Calculated properties

[DFT-r2SCAN] SrSnSeO6 [#149] (remark: doubtful): hole mass (harmonic mean over directions) = 4.741 m_e
[HISS+SOC] Ba2SrCa3Mg6 [#12]: calculated band gap = 0.00 eV
[DFT-PBEsol] CdIr2Ge2 [#139]: formation energy = -0.09 eV per atom
[evGW0@r²SCAN] Rb2NaInF6 [Fm-3m]: calculated band gap = 9.97 eV
[DFT-HSE06] MgTa2C [#194] (remark: doubtful: it includes the strain energy of another functional's geometry): formation energy = -0.41 eV per atom
[DFT-PBEsol] Ti2MoSi6 [C222], on the lattice of W2MoSi6: calculated band gap = 0.00 eV
[DFT-r2SCAN] MgHgO2 [R-3m] (remark: doubtful): electron effective mass = 0.48 electron masses
[DFT-HSE06] CaNi2LiZn2 [P-3m1] (remark: without LO-TO splitting): highest zone-center phonon = 371 cm⁻¹
[DFT (LDA)] GaAlBP3 [#156]: lowest optical phonon at the zone centre (negative if imaginary) = 80.36 cm⁻¹
[PET-OMat-S (machine-learned potential)] NiAs-type TiS, +4.5% [11-20]/[1-100] shear strain: lowest optical phonon at the zone centre (negative if imaginary) = 221.5 cm⁻¹
[PET-MAD-S 1.6 (machine-learned potential)] B20 RuSi: volume = 13.1 Å³ per atom
[PET-OMAD-S (machine-learned potential)] theta-Al2Cu (remark: without LO-TO splitting): highest zone-center phonon = 318 cm⁻¹
[vdW-DF-cx] VReS3Se [#156], using the WReS3Se cell parameters: magnetic moment = 0.03 μB per atom
[DFT-PBEsol] Na2InI3 [#71]: volume = 35.5 Å³ per atom
[DFT-r2SCAN] Ba2CN2O [#166]: hole mass (harmonic mean over directions) = 1.127 m_e
[PET-OMAD-S (machine-learned potential)] IrRh2Te3S6 [#12]: elastic Debye temperature = 231.1 K
[DFT-r2SCAN] Fe2Ni3Pt [P4/mmm]: volume = 11.9 Å³ per atom
[DFT-r2SCAN] Mg3ZnGe2O8 [R-3m]: electron effective mass = 0.32 electron masses
[PET-OMat-S (machine-learned potential)] Cu2HfSe3 [P21/m]: bulk modulus = 42 GPa
[PET-OMat-S+D3(BJ) (machine-learned potential)] AuAlS2 [#166]: lowest optical phonon at the zone centre (negative if imaginary) = 73.49 cm⁻¹
[DFT-HSE06] CuO [#131], uniaxial strain ε = -1.6% along [100]: volume = 10.8 Å³ per atom; vs expt.: unstrained CuO (C2/c): volume = 9.85 Å³/atom (diffraction)
[DFT-r2SCAN] pyrite-type SiN2, biaxially strained by +2.4% in the (001) plane: volume = 7.6 Å³ per atom
[DFT-PBEsol] Ta2CO [#156], using the Ta2CN cell parameters: phonon-limited resistivity at 300 K = 66.2 μΩ cm
[DFT-PBEsol] TiNi2P2 [P-3m1]: elastic constant C44 = 76.98 GPa, Drude plasma energy (mean over directions) = 5.187 eV, Drude plasma energy (in the basal plane) = 4.981 eV, Drude plasma energy (along c) = 5.577 eV, resistivity times mean free path, ρλ (mean over directions) = 7.585 10⁻¹⁶ Ω m², resistivity times mean free path, ρλ (in the basal plane) = 8.017 10⁻¹⁶ Ω m²